Computed values

compound & space group & case & theory & volume [Å³/atom] & lab value \\
\hline
wurtzite ZnSe & P63mc & -1.5% uniaxial strain along [1-100] & HISS & 22.6 & unstrained ZnSe (P63mc): volume = 22.39 Å³/atom (diffraction) \\